Ga3AlSb4 (space group P-43m) by DFT (PBEsol) → mean atomic volume 28.7 Å3/atom
CaFe2O4-type In2SrO4, uniaxial [001] strain of +2.4% by DFT (r2SCAN) → static dielectric constant 13.4 [expt.: unstrained In2SrO4 (Pnma): static permittivity = 11.2 (polycrystal, infrared reflectivity)]
PtSO4 (space group I-4) by DFT (PBEsol) → shear modulus (VRH average) 45.59 GPa, Hill-averaged Young's modulus 110.7 GPa, C11 270.6 GPa, C12 -49.95 GPa, C13 35.78 GPa
CdPb2O2I2 (space group C2/m) by r2SCAN+rVV10 → heat of formation -1.22 eV/atom
VNbTa4C3 (space group P3m1) by DFT (r2SCAN) → mean atomic volume 13.4 Å3/atom
HgSnCs2Br6 (space group R-3) by hybrid DFT (HSE06) → a-axis length 8.115 Å, cell parameter along the c axis 19.71 Å, D_calc 4.718 g cm⁻³, mean nearest-neighbour distance 3.031 Å, smallest first-neighbour distance of cesium 3.811 Å, d_max from Cs to its first coordination shell 4.305 Å
Zn3MgSe4 (space group P-43m) by DFT (r2SCAN) → directional harmonic mean hole mass ⟨1/mh*⟩⁻¹ 0.340 m_0, alloy formation enthalpy from the F-43m parent compounds ZnSe and MgSe 11.99 meV per atom
CsAsF4 (space group C2) by DFT (PBEsol) (remark: doubtful) → a-axis length 8.311 Å
Al3NiCuRu (space group P3m1) by PET-OMat-S (machine-learned potential) → lowest optical phonon frequency at Γ (imaginary shown as negative) 124.3 cm-1
Ga3RuCaLi (space group R3m) by PET-OMAD-S (machine-learned potential) (remark: without LO-TO splitting) → highest Γ-point phonon frequency 348 cm-1
SnBaTe2 (space group P4/mmm) by DFT (PBEsol) → shear modulus (VRH average) 17.44 GPa, Hill-averaged Young's modulus 45.29 GPa, highest zone-center phonon frequency of the computed cell 139.2 cm-1, Voigt-Reuss-Hill Poisson ratio ν_VRH 0.298, isotropic aggregate VP 3.256 km/s, transverse acoustic velocity vT in polycrystalline form 1.746 km/s
Al4Ga3ZnLa2 (space group P-4m2) by vdW-DF-C09 → computed band gap 0.00 eV